First-principles data

cubic KTaO3, -1% isotropic strain within the (001) plane | GGA-PBE | energy relative to the unstrained cell 4.217 meV/atom | mean in-plane stress, positive in tension -4.929 GPa
SrRuPt (Imma), constrained to the SrFePt lattice | GGA-PBEsol | density of states within about 0.2 eV of the Fermi level 0.899 states/eV per atom
CuCl (Pm-3m) | optB86b-vdW (remark: doubtful: the gap is so narrow that the bands may be crossed or inverted) | calculated smallest direct gap 0.994 eV; vs expt.: CuCl (F-43m): band gap 3.31 eV
antiperovskite Sc3InN | GGA-PBE | volume 17.8 Å³ per atom; vs expt.: volume 17.60 Å³/atom (diffraction)
KO3Br (R3m), +2.4% strain applied along the [1-100] axis | r2SCAN+D3(BJ) (remark: without LO-TO splitting) | highest zone-center phonon 802 cm⁻¹
V2Se8I (I422), -0.75% strain applied along the [110] axis | GGA-PBE | lattice constant a 9.751 Å | lattice constant c 12.54 Å | density 4.792 g/cm³ | mean distance to the nearest neighbour 2.483 Å | shortest distance from Se to its first shell of neighbours 2.361 Å | longest distance from Se to its first shell of neighbours 2.639 Å
Zn2PBr (P-6m2) | LDA | elastic constant C44 24.72 GPa
ZrSSe (P3m1), -1.2% strain applied along the [11-20] axis | PET-OMAD-S+D3(BJ) (machine-learned potential) | lowest optical phonon at the zone centre (negative if imaginary) 127.2 cm⁻¹
NbWTi2O8 (Pm), -1.5% isotropic strain within the (001) plane | rSCAN | density of states within about 0.4 eV of the Fermi level 0.386 states/eV per atom
WSe3 (P-421m) | HSE06@PBE | calculated smallest direct gap 1.763 eV
alpha-SnO (P4/nmm), +1.6% biaxial strain in the (001) plane | PBE+D3(BJ) | strain normal to the (001) plane -1.110 %
Ga2AlInO6 (R3), at 2 GPa | PBE0@PBE | calculated band gap 5.13 eV
TaNbW2 (F-43m), at 3 GPa | GGA-PBE | density of states within about 0.2 eV of the Fermi level 0.686 states/eV per atom | mean Fermi velocity 6.925 10⁵ m/s
BaZnAsF (P4/nmm), -1.6% strain applied along the [100] axis | GGA-PBEsol | volume 20.5 Å³ per atom
Sn3SiGe5C9 (P31m), -1% isotropic strain within the (0001) plane | GGA-PBEsol | hole mass (harmonic mean over directions) 0.389 m_e | energy relative to the unstrained cell 3.591 meV/atom | mean in-plane stress, positive in tension -4.314 GPa
ZnTe (F-43m), -1.2% biaxial strain in the (001) plane | SevenNet-0 (machine-learned potential) | volume 29.3 Å³ per atom; vs expt.: unstrained ZnTe (F-43m): volume 28.22 Å³/atom (diffraction)
Cd4CuGaO6 (P2/m) | r²SCAN | density of states within about 0.4 eV of the Fermi level 0.124 states/eV per atom
zinc-blende CuBr, -1% isotropic strain within the (111) plane | PET-MAD-S 1.6 (machine-learned potential) | energy relative to the unstrained cell 0.895 meV/atom | mean in-plane stress, positive in tension -0.674 GPa
Co2NiSi6 (P-3m1), under an applied pressure of 6 GPa | GGA-PBEsol | change in volume -2.932 %
corundum-type Mn2O3 (R-3c) | GGA-PBEsol (remark: not the ground state) | density 5.594 g/cm³ | mean distance to the nearest neighbour 1.944 Å | lattice constant a 4.899 Å | lattice constant c 13.53 Å | shortest distance from Mn to another atom 1.944 Å; vs expt.: a = 5.04, c = 14.12 Å (corundum); Mn2O3 (cubic, Ia-3): density 4.81 g/cm³ (specific gravity)
MgCd2ZnS4 (P3m1) | GGA-PBEsol | calculated band gap 1.47 eV
YGaN2 (P3m1) | GGA-PBEsol | density 5.316 g/cm³ | mean distance to the nearest neighbour 2.034 Å | lattice constant a 3.488 Å | lattice constant c 16.60 Å | mean distance from the Y site to its 4 nearest neighbours 2.197 Å
Hf2TiSnO8 (P2) | GGA-PBEsol | volume 11.6 Å³ per atom
Co3AlB (Pm-3m) | PET-OMat-S (machine-learned potential) | volume 10.7 Å³ per atom